DFT results

DFT-LDA gives the (100) surface of FeB-type TiSi (Pnma) (13.1 Å film) a DOS within ~0.2 eV of E_F of 0.571 states/eV per atom.
PBE+D3(BJ) gives HfTaS2Te2 (P2/m) a volume of 23.4 A^3/atom.
DFT-LDA gives a neutral vacant nitrogen site (next to 6 Mo) in WMo3N4 (P-6m2) (supercell of 32 atoms) a DOS within ~0.4 eV of E_F of 0.405 states/eV per atom.
GGA-PBEsol predicts that Se substituting for P (next to 2 Ga and 2 In) in In3GaP4 (Amm2) (under +2.25% of biaxial strain in the (001) plane, 1 in 16) has an a-axis lattice constant of 4.170 Å, a lattice constant b of 8.345 Å, a lattice constant c of 11.39 Å, an average distance from the dopant site to its 4 nearest neighbors of 2.686 Å and a change in average atomic volume of 1.129 %.
GGA-PBEsol gives the α-Ti (0001) surface (13.9 Å thick) a DOS within ~0.2 eV of E_F of 1.498 states/eV per atom.
PBE0@PBE predicts that a carbon-on-nitrogen substitution (site 5 of 8) in SiGe5N8 (Pm) (substituted fraction x = 1/16) (remark: doubtful) has a calculated largest spacing between adjacent energy levels near the Fermi level of 2.754 eV.
GGA-PBEsol gives the HfSiO4 (010) surface (Cmmm) (13.0 Å thick) a γ_surf of 1.31 J/m^2.
GGA-PBE gives InGaNAs (P3m1) a formation energy of 0.22 eV/atom.
r2SCAN meta-GGA gives the delafossite LaCuO2 (11-20) surface (9.6 Å thick) an electron affinity (EA) of 1.34 eV.
WC gives Sc3GaBAlN6 (Cm) a hole effective mass m_h* harmonically averaged over directions of 0.685 m0.
r2SCAN+D3(BJ) gives zinc-blende SnC (F-43m) a calculated lowest direct bandgap of 0.880 eV.
GGA-PBEsol predicts that the (110) surface of WGeSi (I4mm) (9.2 Å film) has a workfunction of 4.48 eV.
MACE-MPA-0 (machine-learned potential) gives the PtPdGe2 (100) surface (Pmn21) (7.3 Å thick) a γ_surf of 1.07 J/m^2.
r2SCAN+SOC gives cubic LuH2 a DOS within ~0.4 eV of E_F of 0.182 states/eV per atom.
SCAN predicts that Ge2Sn3Si3 (R3m) has a DOS within ~0.4 eV of E_F of 0.052 states/eV per atom.
PBE+D3(BJ) gives LiAlO2 (P41212) a calculated largest spacing between adjacent energy levels near the Fermi level of 4.757 eV and a calculated highest occupied to lowest unoccupied eigenvalue gap of 4.757 eV.
SevenNet-0 (machine-learned potential) gives Na5ReO6 (C2/m) a formation energy of -1.75 eV/atom.
GGA-PBE predicts that the Si5C (100) surface (I-4m2) (hydrogen-terminated film, 5.4 Å thick) has an electron affinity (EA) of 3.83 eV.
GGA-PBE gives the beta-TaNO (010) surface (P21/c) (5.1 Å thick) a VBM depth below vacuum of 3.31 eV.
GGA-PBEsol predicts that Ga substituting for Sn in a sheet of ZrSnSe4 (1 in 6) has an a-axis lattice constant of 3.705 Å, a lattice constant b of 6.656 Å, a geometric thickness (center to center of the outermost atoms) of 3.557 Å, an average distance from the dopant site to its 6 nearest neighbors of 2.694 Å and an areal strain based on area per atom of -0.696 %.
HSE06@PBE predicts that a sheet of beta-GaSe (P63/mmc) (4 layers) has a calculated E_g of 1.86 eV. In experiments on GaSe (P63/mmc), the band gap is 3.5 eV (film, doped, 1 layer, 77 K, scanning tunnelling spectroscopy).
DFT-LDA gives a (110) slab of orthorhombic tridymite (SiO2) (C2221) (13.2 Å thick) an electron affinity (EA) of 5.38 eV. As measured, SiO2 (phase not stated) has an electron affinity of 0.9 eV.
RPBE gives Cl substituting for S in pyrite-type PdS2 (Pa-3) (1 in 16) a DOS within ~0.4 eV of E_F of 0.595 states/eV per atom.
LAK predicts that the thortveitite-type Cd2As2O7 (110) surface (16.4 Å thick) (remark: doubtful: it includes the strain energy of another functional's geometry) has a γ_surf of 0.59 J/m^2.